DFT results

With r2SCAN+rVV10, we obtain for a two-dimensional crystal of orthorhombic tungsten molybdenum selenide (WMoSe$_{4}$) in Pmmn, #59 (2L) an EA of 3.96 eV.
Calculations on tetragonal Cd$_{2}$TeSe in P$\bar{4}$m2, #115 with PBE yield a lattice parameter a of 4.537 Å, a unit cell dimension c of 6.401 Å, a crystal density of 5.437 g cm⁻³, a nearest-neighbor distance averaged over all atoms of 2.746 Å and an average nearest-neighbor distance around Cd (CN = 4) of 2.778 Å.
Calculations on monoclinic Sn$_{3}$Ge$_{3}$Se$_{2}$STe$_{3}$ in Cm, #8 with PBEsol yield an enthalpy of formation of -0.26 eV per atom.
Calculations on a W-for-Ti substitution in orthorhombic titanium tantalum carbide (TiTaC$_{2}$) in Pmmn, #59 (1 in every 8 substituted) with PBEsol yield a near-Fermi-level density of states (DOS, window half-width ≈ 0.4 eV) of 0.298 states/eV per atom.
Calculations on a two-dimensional crystal of monoclinic BiSb$_{3}$Te$_{6}$ in Pm, #6 (2L) with LDA yield an EA of 4.58 eV.
With PBEsol, we obtain for a neutral vacancy on the Si sublattice (next to 3 Ge and 1 Si) in trigonal Si$_{3}$GeSn$_{2}$ in P3m1, #156 (24-atom supercell, elemental reference states) a formation energy E$_{f}$ of 1.63 eV.
With PBEsol, we obtain for the (110) surface of Hf2Au in I4/mmm (6.8 Å film) a nearest-neighbor distance averaged over all atoms of 2.855 Å, a slab thickness d between the centres of the outermost atoms of 4.441 Å and a minimum atomic pair distance r$_{min}$ of 2.844 Å.
Calculations on cubic ZnSe with MACE-MPA-0+D3(BJ) (machine-learned potential) yield a cell volume per atom of 22.8 Å³/atom. As measured, it has a volume of 22.76 Å³/atom (diffraction).
Calculations on a (110)-oriented surface of monoclinic magnesium zinc oxide (Mg$_{4}$ZnO$_{5}$) in C2/m, #12 (8.5 Å thin film) with PBEsol yield a γ$_{surf}$ of 2.41 J m-2.
Calculations on a (001)-oriented surface of FeB-type TiSi in Pnma, #62 (7.5 Å thin film) with PET-OMat-S (machine-learned potential) yield a γ$_{surf}$ of 2.32 J m-2.
With PBEsol, we obtain for Ti4NbRu5 in P4/m a cell volume per atom of 14.4 Å³/atom.
With MACE-MPA-0 (machine-learned potential), we obtain for P substituting for N (site 2 of 6) in Hf3ZrNb2N6 in P3m1 (1 in 18) a substitution energy E$_{sub}$ of 1.89 eV.
With PBEsol+D3(BJ), we obtain for a (10$\bar{1}$0)-oriented surface of 2H-AlN (8.1 Å thin film) an EA of 3.13 eV. As measured, AlN (wurtzite, P63mc) has an electron affinity of 1.9 eV (298 K).
With rev-vdW-DF2, we obtain for a (100)-oriented surface of tetragonal lanthanum palladium antimonide (LaPd$_{2}$Sb$_{2}$) in P4/nmm, #129 (4.6 Å thin film) (remark: doubtful: it includes the strain energy of another functional's geometry) a γ$_{surf}$ of 0.77 J m-2.
With PBEsol, we obtain for tetragonal FeCo$_{3}$PtNi$_{3}$ intermetallic in P$\bar{4}$m2, #115 a net magnetic moment μ of 1.24 μB/atom.
Calculations on the (001) surface of MoCo2B4 in Immm (6.2 Å film) with PBEsol yield a γ$_{surf}$ of 2.74 J m-2.
Calculations on a neutral W-on-Te antisite (site 2 of 3) in WMoSTe3 in P3m1 (24-atom cell, from the pure elements) with PET-OMat-S (machine-learned potential) (remark: doubtful: it includes the strain energy of another functional's geometry) yield a formation energy E$_{f}$ of 4.54 eV.
Calculations on tetragonal zirconium molybdenum telluride (ZrMoTe$_{8}$) in P422, #89 with PBE yield a near-Fermi-level density of states (DOS, window half-width ≈ 0.2 eV) of 0.323 states/eV per atom, a polycrystalline shear modulus in the Voigt-Reuss-Hill approximation of 21.07 GPa, a polycrystalline Young's modulus (Hill) of 52.05 GPa, a C11 of 76.50 GPa, a C12 of 13.36 GPa and a C13 of 11.06 GPa.
With LAK, we obtain for the (110) surface of Pb3S2Se in I4/mmm (9.0 Å film) an EA of 3.20 eV.
Calculations on the (10-11) surface of hcp Y in P63/mmc (5.4 Å film) with r2SCAN yield a near-Fermi-level density of states (DOS, window half-width ≈ 0.2 eV) of 2.039 states/eV per atom.
Calculations on monoclinic cadmium aluminum gallium sulfide (Cd$_{2}$Al$_{3}$GaS$_{8}$) in C2, #5 with mBJ yield a conduction-band effective mass of 0.32 m_0.
With PBE, we obtain for trigonal cadmium mercury zinc telluride (CdHgZnTe$_{3}$) in P3m1, #156 (at a (0001) biaxial strain of -2.4%, indices referred to the ordered structure's axes) a calculated energy separation between the highest filled and lowest empty states of 0.180 eV.
With r2SCAN, we obtain for neutral interstitial Li in orthorhombic LiGe$_{2}$N$_{3}$ in Cmc2$_{1}$, #36 (36 atoms/cell) a maximum host-atom displacement of 0.791 Å.
Calculations on Ge substituting for Sb in rhombohedral Sb in R-3m (1 in 32) with r2SCAN (remark: doubtful) yield a near-Fermi-level density of states (DOS, window half-width ≈ 0.4 eV) of 0.150 states/eV per atom.
Calculations on demicheleite-(Cl) (BiSCl) in Pnma, #62 with PBE+D3(BJ) yield a lattice parameter a of 7.778 Å, a unit-cell parameter b of 3.986 Å and a unit cell dimension c of 9.744 Å. When BiSCl (Pnma) is measured, a = 7.751, b = 3.995, c = 9.992 Å (diffraction, on the paper's own axes).
Calculations on a neutral vacancy on the Zn sublattice in trigonal magnesium zinc oxide (MgZnO$_{2}$) in P3m1, #156 (36 atoms/cell) with BLYP yield a total magnetic moment per cell of 2 μ_B and a maximum local spin moment of 0.288 μ_B.
Calculations on cubic Si$_{3}$Ge$_{5}$ in P$\bar{4}$3m, #215 with Tersoff (force field) yield a maximum zone-centre phonon frequency ω$_{max}$ of the modelled cell of 438.7 cm-1 and a mixing energy relative to Si and Ge in the Fd$\bar{3}$m structure of 7.829 meV atom⁻¹.
With HSE06, we obtain for tetragonal hafnium zirconium titanium oxide (Hf$_{2}$ZrTiO$_{8}$) in I$\bar{4}$, #82 a calculated maximum bandgap in the neighbourhood of the Fermi energy of 5.168 eV and a calculated energy separation between the highest filled and lowest empty states of 5.168 eV.
With LDA, we obtain for a (100)-oriented surface of monoclinic FeCoNi intermetallic in C2/m, #12 (11.9 Å thin film) a γ$_{surf}$ of 2.49 J m-2.
With PBEsol, we obtain for AgBi2S3Br in P21/m a conduction-band effective mass of 0.30 m_0.
With HSE06@PBE, we obtain for a (110)-oriented surface of zinc-blende InP in F$\bar{4}$3m, #216 (8.4 Å thin film) an EA of 3.84 eV. Experiment gives the (110) surface of InP (F-43m) an electron affinity of 4.38 eV (single crystal, (110) face, photoelectric threshold minus gap).
Calculations on a Ge-for-In substitution in trigonal scandium indium nitride (Sc$_{2}$InN$_{3}$) in P$\bar{3}$m1, #164 (+3% (0001) biaxial strain ({111} of the parent cubic lattice), 1 out of 4 replaced) with HSE06 (remark: doubtful) yield a total magnetic moment per cell of 0.500 μ_B and a maximum local spin moment of 0.076 μ_B.